First-principles data

PBE gives Li3Pb (Fm-3m, #225) (remark: without LO-TO splitting) a top optical phonon of 335 cm⁻¹.

PET-OMAD-S (machine-learned potential) predicts that Ti2CuAl (P4/mmm) has an elastic constant C44 of 90.00 GPa, a Poisson's ratio (Hill average) of 0.320, a longitudinal speed of sound in a polycrystal of 5.746 km/s, a transverse speed of sound in a polycrystal of 2.958 km/s and an elastic Debye temperature of 402.1 K.

PBE predicts that W3Ru (Pm-3n, #223) has a density of states within about 0.2 eV of the Fermi level of 1.064 states/eV per atom.

LDA gives trigonal Se (P3221) (remark: without LO-TO splitting) a top optical phonon of 198 cm⁻¹. Experimentally, Se (P3221) has a highest zone-centre phonon of 237 cm⁻¹ (trigonal, A1 mode, Raman scattering).

PBE gives Ba2FeSnO6 (Cmmm, #65) an energy of formation of -2.08 eV per atom.

revTPSS predicts that MgSnN2 (R-3m, #166) has a density of states within about 0.2 eV of the Fermi level of 0.313 states/eV per atom and a mean Fermi velocity of 2.805 10⁵ m/s.

PET-OMat-S (machine-learned potential) gives Ag2ZnC4N4S4 (C2/c, #15) a volume of 22.5 Å³ per atom. Experimentally, Ag2ZnC4N4S4 (C2/c) has a volume of 19.50 Å³/atom (178 K, diffraction).

PBEsol predicts that ScAl2As3 (P-6m2, #187) (on the lattice of ScAl2P3) has a density of states within about 0.2 eV of the Fermi level of 0.234 states/eV per atom.

r2SCAN gives SrCoOTe (Cmcm, #63) (remark: doubtful) a spin polarisation near the Fermi level of -38.10 %.

PBEsol predicts that CdMnSeTe (Cm, #8) (+1.5% uniaxial strain along [100], other dimensions held) has a largest spin moment on one atom of 3.972 μB, an energy relative to the unstrained cell of 1.232 meV/atom and a uniaxial stress, positive in tension of 0.916 GPa.

GFN1-xTB (tight binding) predicts that NbW2MoS8 (P3m1) (at 2 GPa) has a volume of 16.5 Å³ per atom.

GLLB-SC gives Zn3SeTe2 (P3m1, #156) a mean electron mass of 0.12 electron masses.